Q: What does WC give for Cr₂O₃ (R3̄c) (-1% biaxial strain in the (10-10) plane)?
A: The net magnetic moment is 0.00 μB per atom.

Q: What does PBE give for CrNbO₄ (Cmmm) (spins alternating (110) planes)?
A: The net magnetic moment is 0.00 μB per atom.

Q: What does PBE+U give for BaCuCoF₇ (C2)?
A: The net magnetic moment is 0.00 μB per atom.

Task: estimate the PBEsol result for HfMoN₂ (P6̄) (+2% uniaxial strain along [0001]).
Answer: volume 11.5 Å³ per atom

Q: What does PBE give for Cu2MnGeS4 (Pmn21) (+4.5% shear strain between [001] and [100])?
A: The largest spin moment on one atom is 4.151 μB, the energy relative to the unstrained cell is 2.825 meV/atom and the shear stress is 1.034 GPa.
When unstrained Cu2MnGeS4 (Pmn21) is measured, the ordered moment is 4.3 μB (for Mn, neutron diffraction).

Q: What does r²SCAN+rVV10 give for W₂Mo₂Se₃Te₅ (Pm) (+1% uniaxial strain along [010])?
A: The density of states within about 0.4 eV of the Fermi level is 0.268 states/eV per atom, the energy relative to the unstrained cell is 0.892 meV/atom and the uniaxial stress, positive in tension is 1.092 GPa.

Q: What does PBEsol give for In2YAl3N6 (Cm)?
A: The theoretical smallest direct gap is 1.580 eV.

Task: estimate the PET-MAD-S 1.6 (machine-learned potential) result for ZrNbC₂ (R3̄m) (+1.5% uniaxial strain along [0001], other dimensions held).
Answer: energy relative to the unstrained cell 3.632 meV/atom and uniaxial stress, positive in tension 6.462 GPa

Q: What does WC give for CaCuS₂ (P4/mmm) (remark: doubtful)?
A: The density of states within about 0.2 eV of the Fermi level is 0.298 states/eV per atom and the mean Fermi velocity is 6.316 10⁵ m/s.

Task: estimate the PBEsol result for GaScO₃ (C2/m) (on the lattice of GaAlO3).
Answer: mean distance to the nearest neighbour 1.917 Å and mean distance from the Sc site to its 4 nearest neighbours 1.926 Å

Task: estimate the LAK result for PbGe₂C (R3m) (-1.6% biaxial strain in the (11-20) plane).
Answer: density of states within about 0.2 eV of the Fermi level 0.056 states/eV per atom

Task: estimate the PBE0@PBE result for BaAlBO₃F₂ (P6̄2c) (-1.5% biaxial strain in the (0001) plane, other dimensions held).
Answer: theoretical smallest direct gap 9.382 eV
As measured, unstrained BaAlBO3F2 (P-62c) has an optical gap of 7.52 eV (UV absorption edge).

Task: estimate the PBE+D3(BJ) result for SnSSe (P2/m) (remark: without LO-TO splitting).
Answer: highest zone-center phonon frequency 303 cm⁻¹

Task: estimate the PET-MAD-S 1.6 (machine-learned potential) result for In2AlNAs2 (I-4m2).
Answer: shear modulus (Hill average) 36.50 GPa, Young's modulus (Hill average) 94.92 GPa, elastic constant C11 141.8 GPa, elastic constant C12 35.43 GPa, elastic constant C13 62.20 GPa and elastic constant C33 110.2 GPa

Task: estimate the PBEsol result for AgAs2 (Pnnm) (remark: doubtful: it includes the strain energy of another functional's geometry).
Answer: formation energy 0.20 eV per atom

Q: What does PBEsol give for BaSrW₂O₈ (I4̄)?
A: The volume is 15.5 Å³ per atom.

Q: What does r²SCAN+rVV10 give for Ta₂CrSi₆ (C222)?
A: The density of states within about 0.2 eV of the Fermi level is 0.367 states/eV per atom.

Task: estimate the PBE result for MnGeO₃ (R3c) (-3.6% biaxial strain in the (0001) plane).
Answer: net magnetic moment 0.00 μB per atom

Q: What does r2SCAN give for monoclinic NiP₂?
A: The formation energy is -0.42 eV per atom.
In experiments on it, the formation enthalpy is -40 kcal/mol (298 K).

Q: What does LDA give for Mg₂CdZn₅O₈ (Cm)?
A: The mean electron effective mass is 0.20 electron masses.

Q: What does PBEsol give for AlB2-type TaB₂?
A: The density of states within about 0.2 eV of the Fermi level is 0.322 states/eV per atom and the mean Fermi velocity is 8.899 10⁵ m/s.

Q: What does SevenNet-l3i5 (machine-learned potential) give for Mg3SSe2 (Imm2)?
A: The volume is 25.6 Å³ per atom.

Q: What does PBEsol give for ScV₂N₂Br (P6̄m2) (+4.5% uniaxial strain along [1-100])?
A: The mean transverse strain is -0.727 %.

Q: What does LDA give for Li₂ZrSO₆ (R3)?
A: The theoretical smallest direct gap is 3.255 eV.